Simulation summary

Within PET-OMat-S (machine-learned potential), half-Heusler NiLuSb is found to have a volume of 20.4 Å³/atom. Experimentally, it has a volume of 20.04 Å³/atom (diffraction).
Within r2SCAN meta-GGA, orthorhombic SnSi₃ (No. 42) (+1% (001) biaxial strain) is found to have a volume of 25.0 Å³/atom.
tetragonal TiYGe (No. 129) was studied in PET-OMat-S (machine-learned potential), where its volume equals 21.1 Å³/atom. When it is measured, the volume is 20.85 Å³/atom (diffraction).
AlB2N3 (I-4m2) (-1.6% biaxial strain in the (001) plane) was studied in MS2, where its volume equals 7.1 Å³/atom.
tetragonal Zr₃HfN₄ (No. 123) was studied in DFT (PBE), where its volume equals 12.0 Å³/atom.
Within r2SCAN meta-GGA, rhombohedral potassium azide (KN₃) (No. 166) is found to have a volume of 20.3 Å³/atom. When KN3 (I4/mcm) is measured, the volume is 16.62 Å³/atom (diffraction).
Within DFT (PBEsol), rhombohedral HfY₂B₆ (No. 166) is found to have a volume of 11.1 Å³/atom.
tetragonal HfTa₂C₃ (No. 139) was studied in r2SCAN meta-GGA, where its volume equals 11.5 Å³/atom.
antifluorite Rb2Se (Fm-3m) was studied in DFT-LDA, where its volume equals 39.9 Å³/atom. In the lab, it shows a volume of 42.97 Å³/atom (diffraction).
antifluorite Rb2S (Fm-3m) (at 8 GPa) was studied in PET-OMat-S (machine-learned potential), where its volume equals 30.4 Å³/atom. Experimentally, Rb2S (Fm-3m) at ambient pressure has a volume of 37.31 Å³/atom (diffraction).
zinc-blende CdTe (F-43m) was studied in PET-OMat-S (machine-learned potential), where its volume equals 36.4 Å³/atom. When it is measured, the volume is 34.01 Å³/atom (diffraction).
wurtzite zinc monoselenide was studied in DFT-LDA, where its volume equals 21.7 Å³/atom. In the lab, ZnSe (P63mc) shows a volume of 22.39 Å³/atom (diffraction).
cubic AlIrRuTi (No. 216) was studied in SCAN, where its volume equals 13.7 Å³/atom.
SiGe (P-6m2) was studied in r2SCAN meta-GGA, where its volume equals 21.3 Å³/atom.
Within r2SCAN meta-GGA, Na3OCl (Pm-3m) is found to have a volume of 17.7 Å³/atom. When Na3OCl (Pm-3m) is measured, the volume is 18.18 Å³/atom (diffraction).
orthorhombic nickel monoboride (NiB) (No. 63) (-2.4% (100) biaxial strain) was studied in r2SCAN meta-GGA, where its volume equals 7.7 Å³/atom. Experimentally, unstrained NiB (Cmcm) has a volume of 8.02 Å³/atom (diffraction).